Calculated properties

1. calcium magnesium silicide (CaMgSi3) [Pmn21]: r2SCAN volume 22.6 Å³ per atom
2. Zn3Cd4S6Se [R3m], at 3 GPa: HSE06 (remark: without LO-TO splitting) top optical phonon 350 cm⁻¹
3. vanadium tantalum niobium carbide (VTaNbC3) [Imm2]: PET-OMat-S (machine-learned potential) energy of formation -0.51 eV per atom
4. ordered Ga0.25Al0.75N [P-43m], at 5 GPa: MVS calculated band gap 4.09 eV [lab value: Ga0.25Al0.75N (alloy, wurtzite, P63mc): band gap 5.25 eV (film, 300 K, deep-UV photoluminescence)]
5. CsGaAsH [P3m1]: r2SCAN volume 24.6 Å³ per atom
6. MoW5Pt2 [C2/m]: MACE-MPA-0 (machine-learned potential) bulk modulus 263 GPa
7. Ga2ZnSeSTe2 [P1]: PBEsol calculated band gap 1.26 eV
8. indium aluminum gallium selenide (InAlGa2Se6) [Cm]: PBEsol mean electron mass 0.16 electron masses
9. YInSTe [R3m]: LDA volume 27.6 Å³ per atom
10. cesium thallium fluoride (Cs3TlF4) [R3m], +2% biaxial strain in the (0001) plane, other dimensions held: RS-DDH calculated smallest direct gap 7.583 eV
11. lead oxide (PbO) [Pnma]: rVV10 volume 19.5 Å³ per atom [lab value: PbO (P4/nmm): volume 19.88 Å³/atom (300 K, diffraction)]
12. Ga2Al3PAs4 [Imm2]: PBEsol bulk modulus 74 GPa
13. InRbPH [P63mc]: r2SCAN lowest optical phonon at the zone centre (negative if imaginary) 46.80 cm⁻¹, mean electronic relative permittivity 5.863, long-wavelength refractive index (mean over directions) 2.421
14. silver zinc aluminum selenide (AgZn2AlSe4) [I-42m]: optB86b-vdW hole mass (harmonic mean over directions) 0.273 m_e
15. intermetallic AuAl [P-6m2]: PBEsol elastic constant C44 63.04 GPa
16. RbB2NbO6 [R-3]: N12 volume 13.3 Å³ per atom [lab value: RbB2NbO6 (Pc): volume 13.71 Å³/atom (diffraction)]
17. ScPO4 [P21/c]: PBEsol energy of formation -2.66 eV per atom
18. bismuth oxide (Bi4O7) [P-1], +1% biaxial strain in the (001) plane: PBEsol lowest optical phonon at the zone centre (negative if imaginary) 42.43 cm⁻¹
19. quaternary Heusler SnNiCoMn, -0.5% biaxial strain in the (001) plane: LDA net moment 1.16 μB per atom [lab value: unstrained SnNiCoMn (F-43m): saturation moment per atom 1.2 μB (5 K, magnetisation isotherm to 50 kOe)]
20. MgFePt2 [P4/mmm]: BEEF-vdW density of states within about 0.4 eV of the Fermi level 0.600 states/eV per atom, spin polarisation near the Fermi level -54.81 %, largest spin moment on one atom 3.090 μB
21. titanium nickel silicide (TiNi2Si2) [I4/mmm]: HSE06 density of states within about 0.2 eV of the Fermi level 0.513 states/eV per atom, shear modulus (Hill average) 62.30 GPa, Young's modulus (Hill average) 167.9 GPa, elastic constant C11 211.3 GPa, elastic constant C12 157.4 GPa, elastic constant C13 156.0 GPa
22. rubidium sodium lithium selenide (RbNaLi2Se2) [P4mm]: PBEsol density 3.208 g/cm³, mean distance to the nearest neighbour 2.783 Å, lattice constant a 4.317 Å, lattice constant c 7.782 Å, mean distance from the Se site to its 4 nearest neighbours 2.607 Å
23. sodium potassium thallium bromide (NaKTl2Br4) [Cmmm]: LAK volume 35.7 Å³ per atom
24. Zn2CdSeTeS [Cm]: PBEsol (remark: without LO-TO splitting) top optical phonon 300 cm⁻¹